DFT results

- AgCdPO4 [I-4], cell parameters taken from NaCdPO4: evGW0@r2SCAN calculated band gap 4.13 eV
- orthorhombic CuGeO3 [Pmma]: r2SCAN+D3(BJ) (remark: not the ground state) calculated band gap 1.01 eV; vs expt.: optical gap 3.5 eV (roughly, at an unstated temperature, from the absorption edge)
- Hg2TiSe2S2 [Fmm2]: r2SCAN+rVV10 calculated band gap 0.94 eV
- Ti6O [P-31m], +3.6% uniaxial deformation along [0001]: DFT (r2SCAN) calculated band gap 0.00 eV
- BaCaO2 [P4/mmm]: hybrid DFT (HSE06) calculated band gap 3.49 eV
- BaPtSbGe2 [Fmm2]: LAK calculated band gap 0.00 eV
- K2Te [Cmcm]: HLE17 calculated band gap 2.15 eV
- SrRh2Sn2 [Fmmm]: r2SCAN+rVV10 calculated band gap 0.00 eV